RhPt<sub>2</sub>Zn, (100) slab, approximately 8 Å in thickness, {110}-oriented in the parent tetragonal frame, palladium in place of the outermost platinum by GGA-PBEsol => mean density of states in a window of roughly ±0.2 eV centred on E<sub>F</sub> 1.015 states/eV per atom
Mg<sub>3</sub>NiPd<sub>2</sub>Ga<sub>3</sub> in P-62m, #189 by SevenNet-0 (machine-learned potential) => K<sub>0</sub> 88 GPa
Cs<sub>2</sub>KCdF<sub>6</sub> in C2/m, #12, neutral vacant fluorine site (4-fold site), supercell size: 30 atoms by GGA-PBEsol => max. displacement of host atoms 1.167 Å
Ti<sub>6</sub>Ga<sub>2</sub>P in P-62m, #189, indium at the gallium position, 1 out of 6 by optB86b-vdW => mean density of states in a window of roughly ±0.4 eV centred on E<sub>F</sub> 1.020 states/eV per atom
La4SbTe7 in P-4m2 by WC (remark: doubtful) => mean density of states in a window of roughly ±0.4 eV centred on E<sub>F</sub> 0.213 states/eV per atom
V3Ru4Ni in I4/mmm, (100) surface, 8.4 Å film by GGA-PBEsol => vacuum work function 4.89 eV
BaIr<sub>2</sub>Sn<sub>2</sub> in Cmme, #67, germanium at the tin position (4-fold site), 1 out of 12 by AM05 => mean density of states in a window of roughly ±0.4 eV centred on E<sub>F</sub> 0.602 states/eV per atom
KAgF<sub>5</sub>, (100) slab, ~13 Å thick, indexed on the ordered crystal's axes by HSE => mean density of states in a window of roughly ±0.2 eV centred on E<sub>F</sub> 0.059 states/eV per atom
Y<sub>2</sub>Sc<sub>2</sub>Ge<sub>2</sub>N(100) surface in I4/mmm, #139, 10.6 Å thin film by DFT-LDA (remark: doubtful: it includes the strain energy of another functional's geometry) => surface energy per unit area 1.69 J/m2
Cu<sub>2</sub>ZnSnS<sub>4</sub> (copper zinc tin sulphide) in P-42c, #112, indium at the tin position, 1 out of 4 by DFT-LDA (remark: doubtful: it includes the strain energy of another functional's geometry) => substitutional energy -0.28 eV
Mg<sub>3</sub>Pt<sub>12</sub>Ge in P4/mmm, #123, neutral magnesium-on-platinum antisite (site 3 of 5), 32-atom supercell, referenced to the pure elements by r2SCAN+D3(BJ)-ATM => ΔE<sub>f</sub> -0.72 eV
NbFeNiGa in I-4m2, (100) surface, 3.8 Å film by GGA-PBEsol => vacuum work function 4.12 eV
Pd<sub>5</sub>Au<sub>2</sub>Sb(100) surface in I4/mmm, #139, 4.1 Å thin film by HSE => computed band gap 0.00 eV
Mg4Au5Al in P4/mmm, (101) surface, 12.7 Å film by r²SCAN (remark: doubtful) => mean density of states in a window of roughly ±0.2 eV centred on E<sub>F</sub> 0.279 states/eV per atom
Y7LuAsP3Te4 in C2/m, far pair by r²SCAN => d<sub>min</sub>(Lu–Lu) 5.530 Å
WRuNi<sub>2</sub> in I-4m2, #119 by HSE (remark: doubtful: it includes the strain energy of another functional's geometry) => E<sub>form</sub> 0.03 eV/atom
Ti<sub>4</sub>Co<sub>7</sub>Ge<sub>6</sub> in Im-3m, #229, gold at the cobalt position (4-fold site), 1 out of 14 by WC => mean density of states in a window of roughly ±0.4 eV centred on E<sub>F</sub> 0.840 states/eV per atom
YFe<sub>6</sub>Ga<sub>6</sub> in Immm, #71 by HSEsol => mean density of states in a window of roughly ±0.4 eV centred on E<sub>F</sub> 0.353 states/eV per atom, spin polarisation near the Fermi level -16.76 %, largest single-site spin moment (m<sub>max</sub>) 2.849 Bohr magnetons [experiment: YFe6Ga6 (alloy, I4/mmm): ordered moment 1.68 μB (for Fe, 15 K, neutron powder diffraction)]
In5Al2As7 in P1, Fe substituting for Al (site 2 of 2), 1 in 4 by r²SCAN => net μ<sub>spin</sub> per cell 5 Bohr magnetons, largest single-site spin moment (m<sub>max</sub>) 3.629 Bohr magnetons
GeSi<sub>8</sub>C in Cm, #8, tin at the silicon position (site 5 of 8), 2.08% Sn-doped by HISS+SOC => computed maximum bandgap in the neighbourhood of the Fermi energy 0.598 eV, computed gap between the highest occupied and lowest unoccupied levels 0.598 eV
CaRhSn<sub>2</sub> in P2<sub>1</sub>/m, #11 by PBEsol+DMFT => computed band gap 0.00 eV
ZrSeHI in R3m, #160, 2D form, 1L nanosheet by PET-MAD-S 1.6+D3(BJ) (machine-learned potential) => energy of cleavage 0.37 J/m2
GdNiAl in P-62m, #189 by r²SCAN => net spin moment 2.45 Bohr magnetons per atom
Ba<sub>2</sub>Mg<sub>3</sub>AlGe<sub>4</sub> in P-4m2, #115, arsenic at the germanium position (site 1 of 3), 25% As-doped by r²SCAN => mean density of states in a window of roughly ±0.4 eV centred on E<sub>F</sub> 0.205 states/eV per atom
AgC<sub>4</sub>N<sub>3</sub> (silver(I) tricyanomethanide) in Ima2, #46, platinum at the silver position, 1 out of 6 by vdW-DF-cx => net μ<sub>spin</sub> per cell 1 Bohr magnetons, largest single-site spin moment (m<sub>max</sub>) 0.510 Bohr magnetons
ordered CdSe<sub>0.25</sub>Te<sub>0.25</sub>S<sub>0.5</sub> in Amm2, #38 by Stillinger-Weber (force field) => isotropic aggregate V<sub>S</sub> 2.400 km s⁻¹, Debye temperature Θ<sub>D</sub> from the average sound velocity 262.5 K
MnNi<sub>4</sub>Si<sub>2</sub>Ge<sub>4</sub> in I-42m, #121 by HSE => computed band gap 0.00 eV
SnO in P212121 by GGA-PBEsol => E<sub>form</sub> -1.26 eV/atom [experiment: SnO (P4/nmm): formation enthalpy -280.7 kJ/mol, or -1.455 eV/atom (298 K)]
CsCl-type CoGa, tantalum at the cobalt position, 1 out of 16 by r²SCAN (remark: doubtful) => spin polarisation near the Fermi level 15.92 %, net μ<sub>spin</sub> per cell 7.696 Bohr magnetons, largest single-site spin moment (m<sub>max</sub>) 1.249 Bohr magnetons
SrPbSi in Pnma, #62 by r²SCAN => mean density of states in a window of roughly ±0.4 eV centred on E<sub>F</sub> 0.490 states/eV per atom
Mn<sub>3</sub>Ni<sub>2</sub> in P4/mmm, #123 by r²SCAN => mean density of states in a window of roughly ±0.2 eV centred on E<sub>F</sub> 0.488 states/eV per atom, spin polarisation near the Fermi level -35.65 %, largest single-site spin moment (m<sub>max</sub>) 3.833 Bohr magnetons
Fe<sub>5</sub>Al<sub>2</sub> in R-3m, #166 by MEAM (force field) => volume per atom 12.1 Å³ per atom